Calculated properties

LiBSe2 (P3m1) was studied in PET-OMAD-S (machine-learned potential), where its formation energy equals -0.31 eV/atom.
Within PBEsol+D3, LiAsI4 (C2/m) is found to have a volume of 31.5 Å³/atom.
TiSiC2 (P63mc) (uniaxial strain ε = -3% along [1-100]) was studied in GGA-PBE, where its mean transverse strain equals 0.858 %.
A 2D sheet of W3S5Se (uniaxial strain of +1.5% parallel to the shortest primitive vector) was studied in GFN1-xTB (tight binding), where its mean electron effective mass equals 0.39 m_e.
SnC (P63mc) was studied in MS2, where its computed band gap equals 0.83 eV.
Within DFT-LDA, ordered Sn0.5Ge0.5S (Cm) is found to have a volume of 20.9 Å³/atom.
BaH2 (Pnma) (uniaxial strain ε = +1.2% along [100]) was studied in GGA-PBEsol, where its volume equals 17.6 Å³/atom. Measurements on unstrained BaH2 (Pnma) find a volume of 18.54 Å³/atom (diffraction).
NbCoSi (Pnma) was studied in GGA-PBE, where its net magnetic moment equals 0.00 μB/atom.
CdMn3S4 (P-3m1) (under 1.5 GPa pressure) was studied in GGA-PBEsol (remark: doubtful), where its density of states within about 0.2 eV of the Fermi level equals 0.050 states/eV per atom and its spin polarisation near the Fermi level equals 1.35 %.
Within GGA-PBE, Hf2ZrTiSe8 (I-42m) (remark: doubtful: the gap is so narrow that the bands may be inverted) is found to have a mean electron effective mass of 0.36 m_e.
Mo3TiSe8 (Pmm2) was studied in PBE+D3(BJ), where its density equals 6.738 g/cm³, its mean distance to the nearest neighbour equals 2.526 Å, its lattice constant a equals 3.303 Å, its lattice constant b equals 12.54 Å, its lattice constant c equals 5.756 Å and its mean distance from the Ti site to its 6 nearest neighbours equals 2.540 Å.
Within MACE-MPA-0 (machine-learned potential), ordered HgS0.8Se0.2 (R3m) is found to have an elastic constant C44 of 11.76 GPa.
InP (shear strain of +1.2% between the [110] and [001] directions) was studied in GFN1-xTB (tight binding) (remark: without LO-TO splitting), where its highest zone-center phonon frequency equals 334 cm-1. Experiment gives unstrained InP (zinc blende, F-43m) a highest zone-centre phonon of 302 cm⁻¹ (confocal micro-Raman).
CdMnS2 (R3m) was studied in DFT-LDA (remark: not the ground state), where its volume equals 22.3 Å³/atom.
Within PBE+D3(BJ), Nb2S2SeTe (P3m1) is found to have a density of 6.091 g/cm³, a mean distance to the nearest neighbour of 2.561 Å, a lattice constant a of 3.394 Å, a lattice constant c of 12.48 Å and a mean distance from the Nb site to its 6 nearest neighbours of 2.581 Å.
Ba2CaTi3O9 (Cmmm) (+2.4% shear strain between [001] and [100]) was studied in AM05, where its hole mass (harmonic mean over directions) equals 1.144 m_e.
B2PN (P-4m2) (-0.8% isotropic strain within the (001) plane) was studied in PET-OMat-S (machine-learned potential), where its volume equals 8.7 Å³/atom.
Within GGA-PBEsol, Al4PAs2Sb (Pm) (uniaxial strain ε = +0.8% along [001]) is found to have a lattice constant a of 5.708 Å, a lattice constant b of 4.064 Å, a lattice constant c of 8.206 Å, a density of 3.581 g/cm³, a mean distance to the nearest neighbour of 2.451 Å and a shortest distance from As to its first shell of neighbours of 2.450 Å.
NbTiO4 (Pc) was studied in MACE-MPA-0 (machine-learned potential), where its formation energy equals -2.82 eV/atom.
HfMoN2 (P63/mmc) (under 4 GPa pressure) was studied in SCAN, where its density of states within about 0.2 eV of the Fermi level equals 0.503 states/eV per atom.
Within GGA-PBEsol, Mg2ZrSiO6 (R3) (remark: doubtful) is found to have a hole mass (harmonic mean over directions) of 2.378 m_e.
Within DFT-LDA, CaMnO2 (C2/m) (remark: doubtful) is found to have a mean electron effective mass of 1.03 m_e.
Ti2PdPtSi4 (Pm) was studied in MACE-MPA-0 (machine-learned potential) (remark: doubtful: it relaxed to a cell whose proportions differ from the given one's by over 8%), where its shear modulus (Hill average) equals 38.27 GPa, its Young's modulus (Hill average) equals 102.8 GPa, its Poisson's ratio (Hill average) equals 0.343, its longitudinal speed of sound in a polycrystal equals 4.879 km/s, its transverse speed of sound in a polycrystal equals 2.384 km/s and its elastic Debye temperature equals 318.4 K.
Zn3Ge3P4F4 (Imm2) (under 1.5 GPa pressure) was studied in GGA-PBE, where its volume equals 18.3 Å³/atom.
Ga3NAs2 (P3m1) was studied in PET-OMat-S (machine-learned potential), where its volume equals 19.6 Å³/atom.
Within GGA-PBEsol, 2H-CuInO2 (P63/mmc) (-1.2% isotropic strain within the (0001) plane) is found to have a lattice constant a of 3.260 Å, a lattice constant c of 11.67 Å, a density of 6.505 g/cm³, a mean distance to the nearest neighbour of 1.921 Å and a strain normal to the (0001) plane of 0.775 %.
SnGe3 (P-4m2) (+2% biaxial strain in the (100) plane) was studied in DFT-LDA, where its volume equals 25.3 Å³/atom.
Within r²SCAN+D3(BJ), Bi3SbSTe5 (P1) (+0.75% shear strain between [010] and [100]) is found to have a mean distance to the nearest neighbour of 2.934 Å, a shortest distance from S to its first shell of neighbours of 2.545 Å and a longest distance from S to its first shell of neighbours of 2.862 Å.
Within GGA-PBEsol, Zn5SeTe4 (R3m) is found to have a mean electron effective mass of 0.10 m_e.
Within GGA-PBEsol, Pd2Au (Immm) (shear strain of +6.75% between the [100] and [010] directions) is found to have a lowest optical phonon at the zone centre (negative if imaginary) of 95.24 cm⁻¹.
rock-salt TiC (+3% isotropic strain within the (111) plane) was studied in GGA-PBE (remark: without LO-TO splitting), where its highest zone-center phonon frequency equals 482 cm-1.
TiSiO4 (P-3m1) was studied in DFT-LDA, where its mean electron effective mass equals 1.13 m_e.